First-principles data

[WC] ordered Cd0.5Hg0.5Te (P-4m2), external pressure of 8 GPa (remark: doubtful: the gap is so narrow that the bands may be crossed or inverted): theoretical electronic band gap = 0.13 eV
[HSE12s] Sr4Ag3AuP2Sb2 (Imm2): theoretical electronic band gap = 0.00 eV
[WC] WRuAl (P3_112): theoretical electronic band gap = 0.00 eV
[HISS] GdVO4 (P4/nbm), -1% uniaxial strain along [110]: theoretical electronic band gap = 4.56 eV
[HSEsol] 2H-tantalum disulfide, +3% (0001) biaxial strain: theoretical electronic band gap = 0.00 eV
[HISS] trigonal GST-147, uniaxially strained by +2.4% along [1-100]: theoretical electronic band gap = 0.46 eV [expt.: GeSb4Te7 (amorphous): optical gap 0.5 eV (film, optical transmission)]
[HSE] KNaCd2BiAs (Imm2): theoretical electronic band gap = 0.19 eV
[HSE12] Ba2PdGe (R3m): theoretical electronic band gap = 0.00 eV
[HSE] SrInAgSe3 (Cmcm): theoretical electronic band gap = 0.78 eV
[GGA-PBEsol] ordered HgS0.25Se0.25Te0.5 (R3m), in the Cd4SSeTe2 lattice: theoretical electronic band gap = 0.00 eV
[HSE] SrZnS2O8 (P-3m1): theoretical electronic band gap = 6.95 eV
[HSE] SrCa3O4 (P-43m): theoretical electronic band gap = 4.33 eV
[HSE] indium(I) bromide (Cmcm): theoretical electronic band gap = 1.75 eV [expt.: band gap 2.13 eV (single crystal, 2 K, wavelength-modulated absorption)]
[GGA-PBEsol] Ti6CN5 (P-3m1): theoretical electronic band gap = 0.00 eV
[HSE] ordered Sc0.75In0.25N (Pm-3m), external pressure of 5 GPa: theoretical electronic band gap = 1.39 eV
[HSE] HfMnRuRh (F-43m): theoretical electronic band gap = 0.00 eV
[HSE] ZnAlAsS (R3m): theoretical electronic band gap = 2.28 eV
[HISS] BeHg2Te3 (Cmc2_1): theoretical electronic band gap = 1.56 eV
[HSE] PbMg4S3Se2 (C2/m): theoretical electronic band gap = 2.56 eV
[HSE06+D3(BJ)] Hf2TiSe3Te3 (P3m1): theoretical electronic band gap = 0.00 eV
[GGA-PBEsol] In2BiSb3Te2 (P1): theoretical electronic band gap = 0.00 eV
[HSE06@PBE] rubidium hexabromoplatinate (Fm-3m), in the Rb2PtCl6 lattice: theoretical electronic band gap = 1.71 eV
[optB88-vdW] Rb2AgAuTe2 (P-6m2): theoretical electronic band gap = 0.00 eV
[HSE] ordered CdSe0.25S0.75 (Amm2): theoretical electronic band gap = 2.02 eV